Task: estimate the PBE result for D019 Ti3Sn.
Answer: formation energy -0.26 eV/atom

Task: estimate the PET-MAD-S 1.6 (machine-learned potential) result for CsLiNb2Se6 in R32.
Answer: formation energy -0.85 eV/atom

Q: What does MACE-MPA-0 (machine-learned potential) give for MnGa2S4 in I-4?
A: The formation energy is -0.68 eV/atom.

Task: estimate the PBEsol result for TiTaCo2Si2 in P21/m (remark: doubtful: it includes the strain energy of another functional's geometry).
Answer: formation energy -0.83 eV/atom

Experimentally, VN (Fm-3m) has a formation enthalpy of -217.9 kJ/mol (298 K, Kubaschewski thermochemical tables).
Task: estimate the PET-OMat-S (machine-learned potential) result for cubic VN in No. 216.
Answer: formation energy -0.89 eV/atom

Task: estimate the SevenNet-l3i5 (machine-learned potential) result for tetragonal PdCoSi4 in No. 123 (remark: doubtful: it relaxed to a cell whose proportions differ from the given one's by over 8%).
Answer: formation energy -0.39 eV/atom

Q: What does optB88-vdW give for Ce2TiO6 in P-3m1 (remark: doubtful: it includes the strain energy of another functional's geometry)?
A: The formation energy is -3.47 eV/atom.

Q: What does r²SCAN+rVV10 give for tetragonal Mg6HgSn in No. 123 (remark: doubtful: it includes the strain energy of another functional's geometry)?
A: The formation energy is -0.14 eV/atom.

Q: What does PET-OMAD-S (machine-learned potential) give for monoclinic GaInSb2 in No. 12?
A: The formation energy is 0.01 eV/atom.

Task: estimate the PBE result for tetragonal BScN2 in No. 115.
Answer: formation energy -0.92 eV/atom

Task: estimate the PBE+D3 result for tetragonal Na2CuBiF6 in No. 123 (remark: doubtful: it includes the strain energy of another functional's geometry).
Answer: formation energy -2.10 eV/atom

Task: estimate the PBEsol result for cubic RbOs2C6 in No. 227.
Answer: formation energy 1.81 eV/atom

Task: estimate the SevenNet-0+D3(BJ) (machine-learned potential) result for tetragonal SrSnO3 in I4/mcm.
Answer: formation energy -2.39 eV/atom

Task: estimate the LDA result for rhombohedral GeSb2Se4 in No. 166.
Answer: formation energy -0.06 eV/atom

Q: What does MACE-MPA-0+D3(BJ) (machine-learned potential) give for tetragonal Pb2TiSnO6 in No. 99?
A: The formation energy is -2.07 eV/atom.

Task: estimate the PBE result for trigonal MgZnO2 in No. 156 (P3m1 order with 33% unlike pairs).
Answer: formation energy -2.02 eV/atom